DFT results

Ga13C2 (space group R-3m) by PET-MAD-S 1.6 (machine-learned potential) → elastic constant C$_{44}$ 30.68 GPa, Voigt-Reuss-Hill Poisson ratio ν$_{VRH}$ 0.277, longitudinal wave velocity of the polycrystalline aggregate 4.738 km/s, v$_t$ (polycrystal) 2.631 km/s, Debye temperature from elastic constants 324.3 K
CoCu$_2$Ni (space group I$\bar{4}$m2, #119) by SevenNet-0 (machine-learned potential) → elastic constant C$_{44}$ 62.73 GPa, Voigt-Reuss-Hill Poisson ratio ν$_{VRH}$ 0.375, longitudinal wave velocity of the polycrystalline aggregate 5.052 km/s, v$_t$ (polycrystal) 2.259 km/s, Debye temperature from elastic constants 337.3 K
CaAlAs (space group P3m1) by PET-MAD-S 1.6 (machine-learned potential) → elastic constant C$_{44}$ 37.29 GPa, Voigt-Reuss-Hill Poisson ratio ν$_{VRH}$ 0.245, longitudinal wave velocity of the polycrystalline aggregate 5.330 km/s, v$_t$ (polycrystal) 3.096 km/s, Debye temperature from elastic constants 352.9 K
CdS$_4$TeZn$_4$ (space group R3m, #160) by DFT (PBE) → elastic constant C$_{44}$ 21.23 GPa, Voigt-Reuss-Hill Poisson ratio ν$_{VRH}$ 0.310, longitudinal wave velocity of the polycrystalline aggregate 4.503 km/s, v$_t$ (polycrystal) 2.365 km/s, Debye temperature from elastic constants 276.4 K
CoFeMn (space group P3m1, #156) by MEAM (force field) → elastic constant C$_{44}$ 45.05 GPa, Voigt-Reuss-Hill Poisson ratio ν$_{VRH}$ 0.356, longitudinal wave velocity of the polycrystalline aggregate 5.566 km/s, v$_t$ (polycrystal) 2.630 km/s, Debye temperature from elastic constants 388.4 K
In$_3$PSb$_2$ (space group P3m1, #156) by PET-MAD-S 1.6 (machine-learned potential) → elastic constant C$_{44}$ 19.60 GPa
In$_3$P$_2$Sb (space group P3m1, #156) by DFT (PBEsol) (remark: doubtful) → elastic constant C$_{44}$ 22.66 GPa, Voigt-Reuss-Hill Poisson ratio ν$_{VRH}$ 0.326, empirical-model Hv 3.340 GPa, longitudinal wave velocity of the polycrystalline aggregate 4.071 km/s, v$_t$ (polycrystal) 2.066 km/s, Debye temperature from elastic constants 226.5 K
Ag$_2$Na$_2$SeTe (space group P4mm, #99) by DFT (PBEsol) → elastic constant C$_{44}$ 13.91 GPa
GaO$_3$Sc (space group R3c, #161) by MACE-MPA-0+D3(BJ) (machine-learned potential) → elastic constant C$_{44}$ 75.59 GPa, Voigt-Reuss-Hill Poisson ratio ν$_{VRH}$ 0.308, longitudinal wave velocity of the polycrystalline aggregate 7.505 km/s, v$_t$ (polycrystal) 3.950 km/s, Debye temperature from elastic constants 596.0 K
Mg$_4$N$_8$SiSn$_3$ (space group R3m, #160) by DFT (PBE) (remark: doubtful) → elastic constant C$_{44}$ 47.56 GPa, Voigt-Reuss-Hill Poisson ratio ν$_{VRH}$ 0.292, longitudinal wave velocity of the polycrystalline aggregate 6.588 km/s, v$_t$ (polycrystal) 3.571 km/s, Debye temperature from elastic constants 497.3 K
Br$_2$CsI$_2$K$_3$ (space group I4/mmm, #139) by PET-OMat-S+D3(BJ) (machine-learned potential) → elastic constant C$_{44}$ 3.10 GPa, highest phonon frequency at q = 0 for the cell used in the calculation 126.0 1/cm, Voigt-Reuss-Hill Poisson ratio ν$_{VRH}$ 0.302, longitudinal wave velocity of the polycrystalline aggregate 2.590 km/s, v$_t$ (polycrystal) 1.378 km/s, Debye temperature from elastic constants 130.1 K
NiCuAl3 (space group P-3m1) by EAM (force field) → elastic constant C$_{44}$ 18.12 GPa, Voigt-Reuss-Hill Poisson ratio ν$_{VRH}$ 0.443, longitudinal wave velocity of the polycrystalline aggregate 4.876 km/s, v$_t$ (polycrystal) 1.564 km/s, Debye temperature from elastic constants 211.0 K
Cd$_2$MgS$_4$Zn (space group P3m1, #156) by MACE-MPA-0 (machine-learned potential) → elastic constant C$_{44}$ 14.72 GPa, Voigt-Reuss-Hill Poisson ratio ν$_{VRH}$ 0.353, longitudinal wave velocity of the polycrystalline aggregate 4.521 km/s, v$_t$ (polycrystal) 2.157 km/s, Debye temperature from elastic constants 250.5 K
AlMoRu$_2$ (space group Fm$\bar{3}$m, #225) by DFT (PBEsol) → elastic constant C$_{44}$ 119.8 GPa
TaVN (space group P4/nmm) by PET-OMat-S (machine-learned potential) → elastic constant C$_{44}$ 99.05 GPa, Voigt-Reuss-Hill Poisson ratio ν$_{VRH}$ 0.291, longitudinal wave velocity of the polycrystalline aggregate 6.188 km/s, v$_t$ (polycrystal) 3.358 km/s, Debye temperature from elastic constants 490.5 K
CN$_2$Ti$_3$ (space group P$\bar{3}$m1, #164) by SevenNet-0 (machine-learned potential) → elastic constant C$_{44}$ 186.9 GPa, Voigt-Reuss-Hill Poisson ratio ν$_{VRH}$ 0.276, longitudinal wave velocity of the polycrystalline aggregate 9.810 km/s, v$_t$ (polycrystal) 5.456 km/s, Debye temperature from elastic constants 845.4 K
Mo3RuSi4 (space group P-6m2) by PET-OMat-S (machine-learned potential) → elastic constant C$_{44}$ 164.7 GPa, highest phonon frequency at q = 0 for the cell used in the calculation 417.1 1/cm, RuSi–MoSi mixing energy (P$\bar{6}$m2 endmembers as reference) -29.14 meV/atom, Voigt-Reuss-Hill Poisson ratio ν$_{VRH}$ 0.298, longitudinal wave velocity of the polycrystalline aggregate 6.796 km/s, v$_t$ (polycrystal) 3.646 km/s
CoCuNi (space group I4mm, #107) by EAM (force field) → elastic constant C$_{44}$ 104.3 GPa
Hg$_4$Se$_5$Zn (space group R3m, #160) by Stillinger-Weber (force field) → elastic constant C$_{44}$ 16.50 GPa, Voigt-Reuss-Hill Poisson ratio ν$_{VRH}$ 0.338, longitudinal wave velocity of the polycrystalline aggregate 3.227 km/s, v$_t$ (polycrystal) 1.597 km/s, Debye temperature from elastic constants 178.0 K
AlGaLaO$_6$Sc (space group R3, #146) by DFT (PBEsol) → elastic constant C$_{44}$ 79.88 GPa, highest phonon frequency at q = 0 for the cell used in the calculation 703.0 1/cm, LaAl$_2$GaO$_6$–LaSc$_2$GaO$_6$ mixing energy (R3 endmembers as reference) -38.47 meV/atom, Voigt-Reuss-Hill Poisson ratio ν$_{VRH}$ 0.284, longitudinal wave velocity of the polycrystalline aggregate 7.181 km/s, v$_t$ (polycrystal) 3.941 km/s
BeGePAs (space group R3m) by PET-OMat-S (machine-learned potential) → elastic constant C$_{44}$ 47.68 GPa
CSSiZn (space group R3m, #160) by PET-OMat-S (machine-learned potential) → elastic constant C$_{44}$ 70.92 GPa
ILaO (space group P4/nmm, #129) by r2SCAN+D3(BJ) → elastic constant C$_{44}$ 14.47 GPa, Voigt-Reuss-Hill Poisson ratio ν$_{VRH}$ 0.209
Cl$_3$PSc$_2$ (space group P4/mmm, #123) by PET-MAD-S 1.6 (machine-learned potential) → elastic constant C$_{44}$ 24.70 GPa, highest phonon frequency at q = 0 for the cell used in the calculation 282.1 1/cm
hexagonal ordered InGa0.5Al0.5O3 (space group P-6m2, no. 187) by MACE-MPA-0 (machine-learned potential) → elastic constant C$_{44}$ 99.54 GPa
Ge$_2$Si$_3$Sn (space group P3m1, #156) by DFT (PBEsol) (remark: doubtful) → elastic constant C$_{44}$ 41.09 GPa, Voigt-Reuss-Hill Poisson ratio ν$_{VRH}$ 0.245, empirical-model Hv 6.656 GPa, longitudinal wave velocity of the polycrystalline aggregate 5.609 km/s, v$_t$ (polycrystal) 3.258 km/s, Debye temperature from elastic constants 377.4 K
Sb$_2$Se$_2$SnTe$_2$ (space group R3m, #160) by SevenNet-l3i5+D3(BJ) (machine-learned potential) → elastic constant C$_{44}$ 25.07 GPa, Voigt-Reuss-Hill Poisson ratio ν$_{VRH}$ 0.328
MgO$_5$Zn$_4$ (space group R3m, #160) by MACE-MPA-0+D3(BJ) (machine-learned potential) → elastic constant C$_{44}$ 35.60 GPa
α-Fe by DFT (PBEsol) → elastic constant C$_{44}$ 127.1 GPa, largest local magnetic moment (spin contribution) 2.090 μB, Voigt-Reuss-Hill Poisson ratio ν$_{VRH}$ 0.299, longitudinal wave velocity of the polycrystalline aggregate 6.516 km/s, v$_t$ (polycrystal) 3.489 km/s, Debye temperature from elastic constants 524.5 K; vs expt.: C44 117.8 GPa (single crystal, 300 K), ordered moment 2.2 μB (for Fe, polarized neutron diffraction), Poisson's ratio 0.28 (α, 293 K), longitudinal speed of sound 5960 m/s, or 5.96 km/s, transverse speed of sound 3224 m/s (293 K, soft iron), Debye temperature 464 K (α, calorimetric, low-temperature limit)
BaPbSSe (space group R3m) by SevenNet-0 (machine-learned potential) → elastic constant C$_{44}$ 21.04 GPa
trigonal Cd3SSeTe (space group P3m1) by DFT (PBE) (remark: doubtful) → elastic constant C$_{44}$ 11.22 GPa, Voigt-Reuss-Hill Poisson ratio ν$_{VRH}$ 0.380
CHfN$_4$Zr$_4$ (space group R3m, #160) by MACE-MPA-0 (machine-learned potential) → elastic constant C$_{44}$ 165.4 GPa